{"compound": "α-PbO2-type GeO2", "space_group": "Pbcn", "experimental value": "GeO2 (P42/mnm): volume 9.26 Å³/atom (diffraction)", "method": "SevenNet-0 (machine-learned potential)", "volume [Å³ per atom]": 9.5}
{"compound": "LiCu4PAs2", "space_group": "#123", "system": "under an applied pressure of 8 GPa", "method": "DFT-PBEsol", "volume [Å³ per atom]": 16.3}
{"compound": "MgCd2ZnTe4", "space_group": "#8", "method": "DFT-PBEsol", "mean electron effective mass [electron masses]": 0.09}
{"compound": "HfPtGe", "space_group": "F-43m", "system": "on the lattice of TiPtGe", "method": "DFT (LDA)", "lowest optical phonon at the zone centre (negative if imaginary) [cm⁻¹]": 212.0, "mean electronic relative permittivity": 15.26, "long-wavelength refractive index (mean over directions)": 3.906, "birefringence (extraordinary less ordinary index)": 0.000}
{"compound": "TaMoS2Te2", "space_group": "#156", "system": "under an applied pressure of 2 GPa", "method": "rev-vdW-DF2", "density of states within about 0.2 eV of the Fermi level [states/eV per atom]": 0.614}
{"compound": "SnSiO4", "space_group": "P-3m1", "method": "rigid-ion Morse (force field)", "elastic constant C44 [GPa]": 18.09, "Poisson's ratio (Hill average)": 0.367}
{"compound": "zincochromite (ZnCr2O4)", "system": "+2.4% biaxial strain in (001), no Poisson relaxation", "method": "r2SCANh", "remark": "not the ground state; doubtful: it includes the strain energy of another functional's geometry", "energy relative to the unstrained cell [meV/atom]": 12.66}
{"compound": "Fe2Co2PtNi", "space_group": "#99", "system": "-2.4% (001) biaxial strain", "method": "MACE-MPA-0 (machine-learned potential)", "energy relative to the unstrained cell [meV/atom]": 4.484, "mean in-plane stress, positive in tension [GPa]": -2.242}
{"compound": "PbSnO3", "space_group": "#99", "system": "same cell size and shape as PbTiO3", "method": "GLLB-SC", "mean electron effective mass [electron masses]": 0.36}
{"compound": "MoZrCN", "space_group": "#123", "method": "DFT (r2SCAN)", "volume [Å³ per atom]": 11.3}
{"compound": "Na2AgI3", "space_group": "#164", "system": "+1.6% (0001) biaxial strain", "method": "DFT-PBEsol", "volume [Å³ per atom]": 31.1}
{"compound": "B1 PbS", "experimental value": "density 7.61 g/cm³ (298 K), a = 5.93 Å (rock salt, 298 K)", "method": "DFT-PBEsol", "density [g/cm³]": 7.759, "mean distance to the nearest neighbour [Å]": 2.947, "lattice constant a [Å]": 5.895, "mean distance from the S site to its 6 nearest neighbours [Å]": 2.947}